Calculations on Ti (space group P6/mmm) (+1.5% shear strain between [11-20] and [0001]) with GGA-PBEsol yield a nearest-neighbor distance averaged over all atoms of 2.671 angstrom, a distance from titanium to the closest atom in its first coordination shell of 2.607 angstrom and a longest Ti–neighbour distance in the first coordination sphere of 2.975 angstrom. Calculations on CMoNTa (space group P3m1) with GGA-PBE yield an electronic density of states near the Fermi level (within about 0.2 eV) of 0.263 states/eV per atom and a ⟨vF⟩ of 3.696 10⁵ m/s. With PET-OMAD-S (machine-learned potential), we obtain for Y3TlZn2 (space group P-3m1) a bulk modulus B of 61 GPa. Calculations on HgAl2S4 (space group Fd-3m) with PBEsol+D3 yield an atomic volume of 19.0 A^3/atom. Measurements on HgAl2S4 (I-4) find a volume of 22.07 Å³/atom (diffraction). Calculations on CaN2Sn (space group R-3m) with GGA-PBEsol (remark: without LO-TO splitting) yield a highest optical phonon frequency at Γ of 791 cm^-1. With r²SCAN, we obtain for epsilon-zirconium dihydride (space group I4/mmm) (-1.2% uniaxial strain along [100]) a ρ(300 K) of 16.2 μΩ-cm. Calculations on M'-yttrium tantalate (space group P2/c) with mBJ yield a mh* (harmonic average over directions) of 2.250 m_e. With GGA-PBEsol, we obtain for Se3TeZn4 (space group P-43m) a mh* (harmonic average over directions) of 0.196 m_e, a GH of 27.51 GPa, a Hill-averaged Young's modulus of 71.71 GPa, a highest Γ-point phonon frequency of the simulation cell of 205.3 cm^-1, an energy relative to the composition-weighted average of ZnSe and ZnTe in their F-43m forms of 17.72 meV/atom and a Poisson's ratio (Voigt–Reuss–Hill average) of 0.303. Calculations on MgPb3Se4 (space group Pm-3m) with LDA yield an electronic density of states near the Fermi level (within about 0.4 eV) of 0.048 states/eV per atom, a GH of 32.67 GPa, a Hill-averaged Young's modulus of 82.92 GPa, a highest Γ-point phonon frequency of the simulation cell of 115.0 cm^-1, a Poisson's ratio (Voigt–Reuss–Hill average) of 0.269 and a longitudinal wave speed cL in a polycrystal of 3.667 km/s. Calculations on CaMgSi2O6 (space group R-3) with GGA-PBEsol yield a density of 3.211 g cm⁻³, a nearest-neighbor distance averaged over all atoms of 1.856 angstrom, a unit-cell edge length a of 4.811 angstrom, a lattice parameter c of 16.76 angstrom and a Si-site bond length averaged over the 3 nearest neighbours of 1.772 angstrom. Experiment gives CaMgSi2O6 (diopside, C2/c) a density of 3.3 g/cm³ (specific gravity). Calculations on dolomite C2CaMgO6 with PET-OMAD-S (machine-learned potential) (remark: without LO-TO splitting) yield a highest optical phonon frequency at Γ of 1426 cm^-1. When it is measured, the highest zone-centre phonon is 1441 cm⁻¹ (295 K, Raman). Calculations on fluorite cadmium fluoride (space group Fm-3m) (at 2.5 GPa) with GGA-PBEsol yield a mh* (harmonic average over directions) of 2.758 m_e, a GH of 33.81 GPa, a Hill-averaged Young's modulus of 92.82 GPa, a C11 of 195.3 GPa and a C12 of 84.99 GPa. In the lab, CdF2 (cubic, Fm-3m) at ambient pressure shows a C11 of 184 GPa. In the lab, CdF2 (fluorite, Fm-3m) at ambient pressure shows a shear modulus of 33.01 GPa (295 K, Hill average of single-crystal constants, ultrasonic pulse) and a C12 of 66.2 GPa (single crystal, 295 K).